Simulation summary

* Pt3Au2 (0001) (#166), d_slab = 11.6 Å: PET-OMat-S (machine-learned potential) specific surface energy 1.4 J/m^2
* MgAuP (11-20) (#156), d_slab = 8.2 Å: hybrid DFT (HSE06) (remark: doubtful: this k-mesh is coarse for a metal) electron affinity χ 3.9 eV
* Ca4GeSe5 (#79): DFT (r2SCAN) (remark: doubtful) electron effective mass m* 0.45 m_0
* alpha-Sn (Fd-3m), (311) surface, 5.9 Å film, hydrogen-capped: r²SCAN+rVV10 electron affinity χ 3.6 eV
* K2NaLiTe2 (#115): DFT (r2SCAN) electron effective mass m* 0.26 m_0
* Y3Pt2PdIn2Sn (0 1 0) (#38), d_slab = 13.3 Å: DFT-PBEsol (remark: doubtful) DOS within ~0.2 eV of EF 0.659 states/eV per atom
* Sc2InAlN4 (1 1 0) (#99), d_slab = 6.7 Å: DFT-PBEsol specific surface energy 1.0 J/m^2
* NiAu3 (P4/mmm), (110) surface, 8.2 Å film: EAM (force field) specific surface energy 1.2 J/m^2
* MnIr3 (P-6m2), (11-20) surface, 5.4 Å film: DFT-PBEsol (remark: doubtful) DOS within ~0.2 eV of EF 1.406 states/eV per atom, spin polarization near the Fermi level 1.81 %, largest local magnetic moment (spin contribution) 3.298 Bohr magnetons
* HfNi2Si2 (#139), Li_Ni defect, site fraction 1/10: r²SCAN+rVV10 substitutional energy 1.0 eV
* InGa3P2Sb2 (#5): PET-OMAD-S (machine-learned potential) modulus of rigidity (Hill average) 31.52 GPa, E_Hill 80.31 GPa, Hill-averaged Poisson ratio 0.274, HV (empirical estimate) 4.759 GPa, polycrystalline longitudinal sound velocity 4.415 km/s, speed of sound (shear waves, polycrystal) 2.463 km/s
* ZrAgAl (11-20) (#187), d_slab = 4.5 Å: DFT (LDA) DOS within ~0.2 eV of EF 1.389 states/eV per atom
* ordered ZnS0.25Se0.75 (#38), Cd_Zn defect (next to 4 Se), site fraction 1/16: WC calculated maximum gap around the Fermi energy 1.331 eV, calculated HOMO-LUMO gap 1.331 eV
* TaRu3Al2 (1 1 0) (#123), d_slab = 6.5 Å: hybrid DFT (HSE06) (remark: doubtful) DOS within ~0.2 eV of EF 0.579 states/eV per atom
* ZnBi2F12, O_F defect (site 2 of 6) in a sheet, with 8.33% oxygen: hybrid DFT (HSE06) IP 11.4 eV
* YAgCu (1 1 0) (#107), d_slab = 5.0 Å: DFT-PBEsol DOS within ~0.2 eV of EF 0.817 states/eV per atom
* Pd3In (#221), Cu_Pd defect, site fraction 1/24: WC DOS within ~0.4 eV of EF 0.682 states/eV per atom
* HgGa2S2Se2 (#5): DFT-PBEsol calculated maximum gap around the Fermi energy 1.167 eV, calculated HOMO-LUMO gap 1.167 eV
* scandium(III) selenide (Sc2Se3) (#166), atomically thin sheet, 1-layer: HSE06+D3 nearest-neighbor distance averaged over all atoms 2.648 Å, out-of-plane distance between the outermost atoms 6.231 Å, a-axis length 3.860 Å
* MnAu2Ga (1 1 0) (#225), d_slab = 4.5 Å: PBEsol+DMFT max. long-lived d moment (PM state) 4.019 Bohr magnetons, largest instantaneous d-shell moment m_inst 4.086 Bohr magnetons
* lead hafnate (PbHfO3) (#11), Sb_Pb defect, with 12.5% antimony: MGGAC calculated maximum gap around the Fermi energy 2.314 eV, calculated HOMO-LUMO gap 0.000 eV [experimental value: undoped PbHfO3 (perovskite, Pbam): band gap 3.4 eV (optical measurement)]
* RhGaSe3, neutral V_Ga defect in a sheet, 20-atom supercell, referenced to the pure elements: DFT-PBEsol formation energy 2.6 eV
* NaAlP2S6 (#43), neutral V_S defect (site 1 of 3), 40-atom supercell, referenced to the pure elements: DFT (r2SCAN) formation energy 1.2 eV
* Ba2TiSe4, (100)-oriented film, film thickness ~7 Å, plane indexed on the ordered lattice, S replacing the outermost Se atoms: hybrid DFT (HSE06) calculated energy gap 0.5 eV